Computed values

| crystal | symmetry | case | theory | remark | result | observed |
|---|---|---|---|---|---|---|
| Ga₄Al₂As₅P | P1 | - | GFN1-xTB (tight binding) | - | bulk modulus 60 GPa | - |
| CuGaSe₂ | P4/mmm | - | PBEsol | - | volume 17.9 Å³ per atom | CuGaSe2 (I-42d): volume = 21.76 Å³/atom (293 K, diffraction) |
| ScAg₂ | - | (001) thin film, roughly 14 angstroms thick | PBEsol | - | density of states within about 0.2 eV of the Fermi level 0.719 states/eV per atom | - |
| Si₂CGe(112̄0) surface | P3m1 | 5.1 Å thick film | PBEsol | - | mean distance to the nearest neighbour 1.989 Å; distance between the film's outermost nuclei 4.587 Å; shortest distance between two atoms 1.793 Å | - |
| TiTaWN₃ | P3m1 | neutral Ti vacancy defect, cell size N_atoms = 24 | PBEsol | doubtful: the average over energy may be far from the value at the Fermi level itself, and can even change the other way | density of states within about 0.4 eV of the Fermi level 0.335 states/eV per atom | - |
| ScGe₂SbTe₅ | P3m1 | Ge-site Al (site 2 of 2), substituted fraction x = 1/8 | rVV10 | doubtful: the moment doesn't fit the electron count, so bands are partly filled on this k-mesh | net spin moment of the cell 0.544 μB; largest spin moment on one atom 0.085 μB | - |
| Sc3AlN4 | C2/m | - | PET-MAD-S 1.6 (machine-learned potential) | - | formation energy -1.97 eV per atom | - |
| zinc-blende SiSn(110) surface | - | H-terminated 6.4 Å slab | PBEsol | - | calculated smallest direct gap 1.402 eV | - |
| rock-salt NiO(001) surface | - | 10.2 Å thick film | PBEsol | not the ground state; doubtful | density of states within about 0.2 eV of the Fermi level 0.788 states/eV per atom; spin polarisation near the Fermi level -26.94 %; largest spin moment on one atom 1.071 μB | - |
| Al2GaP3O12 | C2 | - | PBE | - | formation energy -2.48 eV per atom | - |
| Ta₂AsP(010) surface | Imm2 | 10.2 Å thick film | PBE | doubtful: it includes the strain energy of another functional's geometry | surface energy 2.51 J/m² | - |
| MnFe₆(001) surface | C2/m | 16.9 Å thick film | PBE | doubtful | surface energy 2.55 J/m² | - |
| SnSi2 | I-4m2 | (100) surface, 6.1 Å film, hydrogen-capped | LDA | - | calculated band gap 0.91 eV | - |
| TiNbSi₄(110) surface | F222 | 8.3 Å thick film | PET-MAD-S 1.6 (machine-learned potential) | - | surface energy 2.58 J/m² | - |
| Pb₂Si(010) surface | Imm2 | 20.8 Å thick film | MS2 | doubtful: the cells may differ in a second way, such as a distortion that only some of them made, so their differences needn't come from the stated change | work function 3.93 eV | - |
| Al₃BAs₄ | P4̄3m | - | PET-OMat-S (machine-learned potential) | - | transverse speed of sound in a polycrystal 3.557 km/s; elastic Debye temperature 425.7 K | - |
| In3AlP4 | P-42m | under -2.4% of biaxial strain in the (001) plane | PBE | - | calculated widest gap near the Fermi level 1.134 eV; calculated gap between filled and empty levels 1.134 eV | In3AlP4 (alloy, P63mc): band gap = 2.05 eV (nanostructure, 300 K, cathodoluminescence) |
| Al4GeO8 | C2/m | - | PBE | - | shortest distance between two atoms 1.761 Å | - |
| Pb₆S₅Se(010) surface | C2/m | 12.6 Å thick film | PBE | - | electron affinity 3.30 eV | - |
| H₄FeMnO₄ | P2/m | two-dimensional structure, 2-layer-thick film | rVV10 | not the ground state | height between the outermost atoms 8.673 Å; mean spacing of the layers 4.601 Å | - |
| Zr₂TiSnN₄Cl₄ | Fmm2 | - | r²SCAN+rVV10 | doubtful | hole mass (harmonic mean over directions) 0.679 m_e | - |
| fcc Ir | Fm-3m | neutral O interstitial, 27-atom cell | LDA | - | density of states within about 0.4 eV of the Fermi level 0.902 states/eV per atom | - |
| R-Nb₂O₅(100) surface | - | 6.4 Å thick film | RPBE | - | electron affinity 3.67 eV | Nb2O5 (phase not stated): electron affinity = 4.25 eV (from conduction band minimum versus vacuum) |
| HfTiO4 | I41/a | - | PBEsol | doubtful | static dielectric constant 31.3 | HfTiO4 (phase not stated): static permittivity = 34.6 (ceramic, furnace-cooled (low) form) |
| In₂Ga₂AlSb₅ | R3m | - | PET-MAD-S 1.6 (machine-learned potential) | - | volume 31.5 Å³ per atom | - |
| CdTe | I4̄m2 | Cd-site Au, biaxial ε∥ = +0.75% on (001), doping level 1/16 | SCAN | - | calculated widest gap near the Fermi level 0.699 eV; calculated gap between filled and empty levels 0.000 eV | undoped CdTe (F-43m): band gap = 1.49 eV (300 K) |
| MoSe2 | - | sheet | HSE06 | - | calculated band gap 2.22 eV | - |
| InBAl₂SbP₃ | Pmm2 | - | LDA | - | calculated band gap 0.66 eV | - |
| GeSSe | P3m1 | two-dimensional structure, 3-layer-thick film | PBE+D3(BJ) | doubtful | work function 5.98 eV | - |
| SrCaGe | Pnma | (001) surface, 9.2 Å film | PET-MAD-S 1.6 (machine-learned potential) | - | surface energy 0.70 J/m² | - |
| Sn₃Si₅ | R3m | Sn-site Al (site 1 of 3), substituted fraction x = 1/12 | r2SCAN | - | density of states within about 0.4 eV of the Fermi level 0.104 states/eV per atom | - |
| Sn₃GeTeSe₃ | Cm | - | WC | doubtful: it includes the strain energy of another functional's geometry | energy of mixing from Sn3GeTe4 and Sn3GeSe4 in the R3m structure 15.80 meV/atom | - |